First-principles data

AuCo4In3 (space group P-6m2, No. 187), under 7.5 GPa pressure by PBE → calculated band gap Eg 0.00 eV
Cd2SSe (space group P3m1, No. 156), +0.75% (11-20) biaxial strain by HSE06@PBE → calculated band gap Eg 1.51 eV
ZrSi2N4 (space group Cc, No. 9), lattice parameters set to GeSi2N4 values by PBE0@PBE → calculated band gap Eg 3.88 eV
Ga3AlN4 (space group Amm2, No. 38) by HSE06@PBE → calculated band gap Eg 3.54 eV; vs observed: Al0.25Ga0.75N (alloy, amorphous): optical gap = 4.1 eV (film, from transmission cutoff near 300 nm, UV-visible transmission)
HfTi2Ta2N5 (space group R3m, No. 160) by RPBE → calculated band gap Eg 0.00 eV
ZnGeN2 (zinc germanium nitride) (space group R-3m, No. 166), +1.5% biaxial strain parallel to (10-10), zero out-of-plane strain by HSE06@PBE → calculated band gap Eg 1.69 eV; vs observed: unstrained ZnGeN2 (Pna21): band gap = 3.2 eV (powder, diffuse reflectance at room temperature)
GeSi4 (space group R3m, No. 160) by PBE → calculated band gap Eg 0.56 eV; vs observed: Si0.8Ge0.2 (alloy, amorphous): optical gap = 1.62 eV (film, hydrogenated (a-Si1-xGex:H), glow discharge)
TiMo4Cr3N8 (space group P3m1), at 2 GPa by LDA → calculated band gap Eg 0.00 eV
Hf2TiSiO8 (space group I-4m2, No. 119), +2.4% axial strain in the [110] direction by GW (G0W0 from PBE) → calculated band gap Eg 6.13 eV
Ti2W2VN5 (space group I4mm, No. 107) by RPBE → calculated band gap Eg 0.00 eV
ZrNb5N6 (space group R32, No. 155), under 6 GPa pressure by PBE → calculated band gap Eg 0.00 eV
LiNbO3-type ZnGeO3 (space group R3c), -2% biaxial strain in the (10-10) plane by PBE → calculated band gap Eg 1.55 eV
MgSiN2 (magnesium silicon nitride) (space group P3m1, No. 156), +0.5% (0001) biaxial strain by PBE → calculated band gap Eg 1.46 eV; vs observed: unstrained MgSiN2 (wurtzite-type superstructure, orthorhombic, Pna21): band gap = 5.6 eV (powder, X-ray absorption and emission spectroscopy)
Ta3Si3C5 (space group Cm, No. 8), +1% (001) biaxial strain by PW91 → calculated band gap Eg 0.00 eV
CdCl2 (cadmium(II) chloride) (space group Pnnm, No. 58), lattice parameters set to CaCl2 values by LAK → calculated band gap Eg 3.04 eV; vs observed: unstrained CdCl2 (R-3m): band gap = 6.4 eV (single crystal, near-normal-incidence reflectance)
GeSiO4 (space group Cmmm, No. 65), +2.4% axial strain in the [100] direction by PBE → calculated band gap Eg 2.59 eV
cubic potassium niobium oxide by GW (G0W0 from PBE) → calculated band gap Eg 2.26 eV
MoZr2Se6 (space group C2/m, No. 12) by HSEsol (remark: not the ground state) → calculated band gap Eg 0.00 eV
InGa2Al3N6 (space group P3m1, No. 156), -3% axial strain in the [0001] direction by PBE → calculated band gap Eg 1.43 eV
LaCeO3 (space group P3m1, No. 156), +2.4% (0001) biaxial strain by PBE0 → calculated band gap Eg 3.37 eV
hexagonal boron nitride, +3% biaxial strain parallel to (0001), zero out-of-plane strain by RPBE → calculated band gap Eg 3.34 eV; vs observed: unstrained BN (hexagonal (α-BN), P63/mmc): band gap = 6.0 eV (approximate)
monoclinic hafnia by revPBE → calculated band gap Eg 4.09 eV; vs observed: band gap = 5.8 eV (monoclinic)
WMoSe3Te (space group P3m1), -2.25% uniaxial strain along [11-20] by GLLB-SC → calculated band gap Eg 1.21 eV
HfSSe (space group C2/m, No. 12), under 6 GPa pressure by PBE+D3(BJ) → calculated band gap Eg 0.00 eV